Within GGA-PBEsol, Bi2RuAlO6 (space group R-3, #148) is found to have a volume of 11.5 Å³ per atom. Within HSE06@PBE, ordered Al0.5Ga0.5Sb (space group P-4m2, #115) is found to have a computed band gap of 0.88 eV. Within PBEsol+D3, BiSbTe3 (space group R3m, #160) (remark: doubtful: the gap is so narrow that the bands may be crossed or inverted) is found to have a computed band gap of 0.05 eV. Within r²SCAN, Ti2SnO6 (space group C2, #5) is found to have a lattice constant a of 9.741 Å, a lattice constant b of 5.402 Å, a lattice constant c of 6.064 Å, a density of 3.231 g/cm³, a mean distance to the nearest neighbour of 1.825 Å and a β of the conventional cell of 90.33 °. Within HSE06@PBE, BN (space group Fmm2, #42) is found to have a computed band gap of 4.61 eV. When BN (h-BN, P63/mmc) is measured, the band gap is 6.1 eV. Within GGA-PBE, Li2AsPS6 (space group Cm, #8) (+3% biaxial strain in the (100) plane) is found to have an electron effective mass of 2.09 electron masses. Within PET-OMat-S (machine-learned potential), ZrWC (space group P3m1, #156) is found to have an elastic constant C44 of 73.27 GPa, a Poisson's ratio (Hill average) of 0.310, a longitudinal speed of sound in a polycrystal of 5.424 km/s, a transverse speed of sound in a polycrystal of 2.843 km/s and an elastic Debye temperature of 388.5 K. Within r²SCAN, CsCl-type LiHg (space group Pm-3m) (+1.5% uniaxial strain along [110]) (remark: without LO-TO splitting) is found to have a highest zone-center phonon of 266 cm⁻¹. Within SCAN, SrHfO3 (space group Imma, #74) (+3% biaxial strain in the (001) plane) is found to have a computed band gap of 4.24 eV. Experiment gives unstrained SrHfO3 (cubic perovskite, Pm-3m) a band gap of 6.1 eV. Within r²SCAN, SiO2 (space group I4/mmm, #139) (+0.5% biaxial strain in the (001) plane) is found to have a volume of 17.5 Å³ per atom. Experiment gives unstrained SiO2 (P3221) a volume of 12.56 Å³/atom (298 K, diffraction). SnZrGe2O8 (space group Pmm2, #25) was studied in PBE+D3(BJ), where its formation energy equals -1.93 eV per atom. Within r²SCAN, α-Zr (space group P6_3/mmc, #194) is found to have a density of 6.442 g/cm³, a mean distance to the nearest neighbour of 3.186 Å, a lattice constant a of 3.247 Å, a lattice constant c of 5.152 Å and a mean distance from the Zr site to its 12 nearest neighbours of 3.216 Å. Experimentally, it has a density of 6.49 g/cm³ (hexagonal) and a = 3.231, c = 5.146 Å (α, hexagonal). Within GGA-PBEsol, Fe3AuAlB7 (space group Pm) is found to have a volume of 9.2 Å³ per atom. Within GGA-PBEsol, ordered Cd0.25Zn0.75S0.875Se0.125 (space group Cm, #8) (+1.5% biaxial strain in the (010) plane) is found to have a hole mass (harmonic mean over directions) of 0.406 m_e, an energy relative to the unstrained cell of 3.317 meV/atom and a mean in-plane stress, positive in tension of 1.821 GPa. Sc3BBi (space group Pm-3m, #221) was studied in PET-OMat-S (machine-learned potential), where its bulk modulus equals 78 GPa. Pb2HfSnO6 (space group Pmm2, #25) was studied in GGA-PBE, where its electron effective mass equals 0.43 electron masses. Within GGA-PBE, epsilon-TiH2 (space group I4/mmm, #139) (remark: doubtful: it includes the strain energy of another functional's geometry) is found to have an energy relative to the fluorite structure of -1.20 meV/atom. Within optB88-vdW, Hf3VCN3 (space group Amm2, #38) (spins alternating (001) planes) is found to have a density of states within about 0.4 eV of the Fermi level of 0.379 states/eV per atom and a largest spin moment on one atom of 0.672 μB. Within r²SCAN, In3Al3AsSb5 (space group Pmm2, #25) (+2% biaxial strain in the (001) plane, other dimensions held) is found to have an energy relative to the unstrained cell of 8.606 meV/atom and a mean in-plane stress, positive in tension of 2.134 GPa. Within rVV10, CsLiCuF4 (space group P4/mmm) is found to have a density of states within about 0.2 eV of the Fermi level of 0.130 states/eV per atom, a spin polarisation near the Fermi level of -99.15 % and a largest spin moment on one atom of 0.714 μB. Within DFT-LDA, PbFCl (space group F-43m) is found to have a computed band gap of 3.55 eV. Experiment gives PbFCl (P4/nmm) an optical gap of 4.59 eV (single crystal, transmission edge). Within MACE-MPA-0 (machine-learned potential), B2AlN3 (space group Cm, #8) is found to have a volume of 7.4 Å³ per atom. Sr2CuTeO6 (space group I4/m, #87) was studied in r2SCAN+rVV10, where its magnetic moment equals 0.10 μB per atom. Bi2SbTe3 (space group P3m1, #156) (+1% biaxial strain in the (0001) plane) was studied in PET-OMAD-S+D3(BJ) (machine-learned potential), where its energy relative to the unstrained cell equals 0.637 meV/atom and its mean in-plane stress, positive in tension equals 0.337 GPa.